| compound | space group | case | method | remark | result | experiment |
|---|---|---|---|---|---|---|
| orthorhombic W₅Co | Cmmm, #65 | under 5 GPa pressure | WC | - | density of states within about 0.2 eV of the Fermi energy 0.899 states/eV per atom; near-E_F spin polarization -18.38 %; highest spin magnetic moment among all atomic sites 1.222 μB | - |
| tetragonal Ba₂TiPbO₆ | P4/mmm, #123 | - | PW91 | doubtful | density of states within about 0.2 eV of the Fermi energy 0.048 states/eV per atom | - |
| tetragonal MoWCr₂N₂ | P4mm, #99 | - | GGA-PBE | - | density of states within about 0.2 eV of the Fermi energy 0.528 states/eV per atom | - |
| cubic MgPtAgGa | F4̄3m, #216 | - | rev-vdW-DF2 | - | density of states within about 0.2 eV of the Fermi energy 0.322 states/eV per atom; mean Fermi velocity ⟨v_F⟩ 10.06 10⁵ m/s | - |
| hexagonal Co₂AgCu | P6̄m2, #187 | - | GGA-PBE | doubtful | density of states within about 0.2 eV of the Fermi energy 0.989 states/eV per atom | - |
| Cu5NiSn2 | Pmm2 | +2.4% uniaxial strain along [001], other dimensions held | r²SCAN | - | density of states within about 0.2 eV of the Fermi energy 0.332 states/eV per atom; axial stress under uniaxial loading (tensile positive) 3.716 GPa | - |
| monoclinic ordered Ta₀.₆Nb₀.₄C | C2/m, #12 | +2% strain along [010], no Poisson relaxation | r²SCAN | - | density of states within about 0.2 eV of the Fermi energy 0.324 states/eV per atom; E(ε) − E(0) 8.095 meV atom⁻¹; axial stress under uniaxial loading (tensile positive) 11.46 GPa | - |
| hexagonal ordered Ni₂Ge₀.₅Si₀.₅ | P6̄m2, #187 | - | GGA-PBEsol | - | density of states within about 0.2 eV of the Fermi energy 0.588 states/eV per atom | - |
| orthorhombic In₂Ga₂AsP₃ | Imm2, #44 | under 0.5 GPa pressure | vdW-DF-cx | - | density of states within about 0.2 eV of the Fermi energy 0.360 states/eV per atom | - |
| NbWMoS₆ | - | freestanding sheet | GGA-PBE | - | density of states within about 0.2 eV of the Fermi energy 0.352 states/eV per atom | - |
| GeMo2SnTe6 | R3 | -1.5% biaxial strain in the (0001) plane | rev-vdW-DF2 | - | density of states within about 0.2 eV of the Fermi energy 0.518 states/eV per atom; near-E_F spin polarization 74.68 %; highest spin magnetic moment among all atomic sites 1.840 μB; E(ε) − E(0) 2.978 meV atom⁻¹; average in-plane stress (tensile positive) -0.952 GPa | - |
| CsCl-type CaTl | Pm3̄m, #221 | +2.25% shear, axes [001] and [110] | LDA | - | density of states within about 0.2 eV of the Fermi energy 0.472 states/eV per atom; mean Fermi velocity ⟨v_F⟩ 8.987 10⁵ m/s; E(ε) − E(0) 1.623 meV atom⁻¹; shear stress 0.871 GPa | - |
| tetragonal Zr₂HfS₆ | I4/mmm, #139 | under 6 GPa pressure | WC | - | density of states within about 0.2 eV of the Fermi energy 0.193 states/eV per atom | - |
| NiAs-type MoN | P6₃/mmc, #194 | (0001) biaxial strain, ε_∥ = +2.25%, ε_⊥ = 0 | RPBE | - | density of states within about 0.2 eV of the Fermi energy 0.491 states/eV per atom; mean Fermi velocity ⟨v_F⟩ 6.704 10⁵ m/s | - |
| fcc Ti | - | - | revPBE | - | density of states within about 0.2 eV of the Fermi energy 1.761 states/eV per atom; mean Fermi velocity ⟨v_F⟩ 3.260 10⁵ m/s; Voigt–Reuss–Hill shear modulus 36.81 GPa; Young's modulus E in the Hill approximation 98.90 GPa; C11 128.5 GPa; C12 93.49 GPa | Ti (P63/mmc): shear modulus 44.8 GPa (polycrystal, 298 K); Ti (hcp, P63/mmc): Young's modulus 116 GPa (293 K) |
| GeSi3C3Sn | Cm | +2.25% biaxial strain in the (001) plane, other dimensions held | GGA-PBEsol | - | density of states within about 0.2 eV of the Fermi energy 0.127 states/eV per atom; E(ε) − E(0) 14.04 meV atom⁻¹; average in-plane stress (tensile positive) 6.819 GPa | - |
| rhombohedral Al₃AsS₃ | R3m, #160 | - | GGA-PBE | doubtful | density of states within about 0.2 eV of the Fermi energy 0.482 states/eV per atom | - |
| rhombohedral Au₄Li | R3̄m, #166 | biaxially strained by -1.5% in the (0001) plane | PW91 | - | density of states within about 0.2 eV of the Fermi energy 0.273 states/eV per atom | - |
| tetragonal Ba₂FeSnO₆ | P4/mmm, #123 | -2.25% strain along [001], no Poisson relaxation | GGA-PBEsol | doubtful | density of states within about 0.2 eV of the Fermi energy 0.100 states/eV per atom; near-E_F spin polarization 0.60 % | - |
| orthorhombic CaBiI | Fmmm, #69 | under 4 GPa pressure | GGA-PBE | doubtful | density of states within about 0.2 eV of the Fermi energy 0.203 states/eV per atom | - |
| MgHgF3 | Pm-3m | - | GGA-PBEsol | - | density of states within about 0.2 eV of the Fermi energy 0.416 states/eV per atom | - |
| ThCr2Si2-type BaFe₂As₂ | - | - | revPBE | doubtful | density of states within about 0.2 eV of the Fermi energy 0.656 states/eV per atom | - |
| hexagonal Au₂VCS | P6̄m2, #187 | cell parameters taken from Tl₂VCS | r²SCAN | - | density of states within about 0.2 eV of the Fermi energy 0.889 states/eV per atom | - |
| monoclinic HfWO₅ | Pm, #6 | biaxially strained by +3% in the (100) plane | GGA-PBE | doubtful | density of states within about 0.2 eV of the Fermi energy 0.088 states/eV per atom | - |
| hexagonal Ni₂Sn | P6₃/mmc, #194 | - | LDA | - | density of states within about 0.2 eV of the Fermi energy 0.571 states/eV per atom; Voigt–Reuss–Hill shear modulus 43.20 GPa; Young's modulus E in the Hill approximation 120.4 GPa; C11 275.2 GPa; C12 217.9 GPa; C13 95.35 GPa | - |
| tetragonal HgCl | I4₁/amd, #141 | - | GGA-PBEsol | doubtful | density of states within about 0.2 eV of the Fermi energy 0.390 states/eV per atom | - |
| trigonal GaB₂N₂Sb | P3m1, #156 | - | LDA | - | density of states within about 0.2 eV of the Fermi energy 0.146 states/eV per atom | - |
| monoclinic ordered W₀.₆Mo₀.₄N | Cm, #8 | biaxially strained by -1% in the (100) plane | GGA-PBEsol | - | density of states within about 0.2 eV of the Fermi energy 0.506 states/eV per atom; E(ε) − E(0) 4.005 meV atom⁻¹; average in-plane stress (tensile positive) -6.534 GPa | - |
| CaCu5-type LaCo₅ | - | - | GGA-PBEsol | - | density of states within about 0.2 eV of the Fermi energy 1.548 states/eV per atom; near-E_F spin polarization -80.63 %; highest spin magnetic moment among all atomic sites 1.534 μB | ordered moment 1.76 μB (for Co, 293 K, time-of-flight neutron powder diffraction) |
| hexagonal Ga₂SbBr | P6̄m2, #187 | cell parameters taken from Ga₂SbCl | LDA | - | density of states within about 0.2 eV of the Fermi energy 0.239 states/eV per atom | - |
| Ru2Al3 | I4/mmm | - | r²SCAN | doubtful | density of states within about 0.2 eV of the Fermi energy 0.249 states/eV per atom | - |
| body-centered cubic Rb | - | - | vdW-DF | - | density of states within about 0.2 eV of the Fermi energy 0.778 states/eV per atom; mean Fermi velocity ⟨v_F⟩ 7.959 10⁵ m/s | - |